crystal  symmetry  case  experiment  theory  ionisation energy [eV]
Ge2NBr  Pmn21  two-dimensional (2D) nanosheet, layer number N = 1  -  rev-vdW-DF2  5.55
alpha-Ga2O3 (0001)  R-3c  film thickness 6.8 Å  -  HSE06@PBE  8.41
Si3C (11-20)  P3m1  film thickness 8.4 Å  -  r²SCAN  4.82
CaCd2P2  P-3m1  (11-20) surface, 6.4 Å film  -  GGA-PBE  4.46
ordered HgSe0.5Te0.5 (11-20)  P3m1  film thickness 9.1 Å  -  DFT-LDA  5.46
NaNO2  Imm2  (100) surface, 8.9 Å film  -  GGA-PBEsol  5.45
TiO2(B)  C2/m  (001) surface, 12.5 Å film  TiO2 (P42/mnm): ionisation energy 7.36 eV (single crystal, (001) face, photoelectron spectroscopy)  GGA-PBE  6.92
InAl2Sb3 (0 1 0)  Imm2  film thickness 6.7 Å  -  r²SCAN  4.99